Computed values

orthorhombic strontium hafnate (SrHfO3) (space group Imma), -1% uniaxial strain along [100] | DFT-PBEsol (remark: without LO-TO splitting) | highest optical phonon frequency at Γ: 826 cm-1
CsIF2 (space group R-3m) | SevenNet-0 (machine-learned potential) (remark: without LO-TO splitting) | highest optical phonon frequency at Γ: 349 cm-1
monoclinic ordered In2S2.5Se0.5 (space group C2), +1% uniaxial strain along [100] | PET-OMAD-S (machine-learned potential) (remark: without LO-TO splitting) | highest optical phonon frequency at Γ: 325 cm-1
tetragonal Ba4HfSnZr2O12 (space group P4/mmm) | MACE-MPA-0 (machine-learned potential) (remark: without LO-TO splitting) | highest optical phonon frequency at Γ: 757 cm-1
trigonal InAlPAs (space group P3m1) | DFT-PBEsol (remark: without LO-TO splitting) | highest optical phonon frequency at Γ: 407 cm-1
CuIn4 (space group I4/mmm) | PET-MAD-S 1.6 (machine-learned potential) (remark: doubtful: it relaxed to a cell whose proportions differ from the given one's by over 8%; without LO-TO splitting) | highest optical phonon frequency at Γ: 137 cm-1
rhombohedral silicon carbide (SiC) (space group R-3m), -1.6% uniaxial strain along [11-20] | SevenNet-l3i5 (machine-learned potential) (remark: without LO-TO splitting) | highest optical phonon frequency at Γ: 859 cm-1 [measured: unstrained SiC (3C (zinc blende), F-43m): highest zone-centre phonon 797.5 cm⁻¹ (292 K, FTIR reflectance)]
wurtzite aluminum arsenide (space group P6_3mc) | MS2 (remark: without LO-TO splitting) | highest optical phonon frequency at Γ: 373 cm-1 [measured: AlAs (zinc blende, F-43m): highest zone-centre phonon 363 cm⁻¹ (Raman)]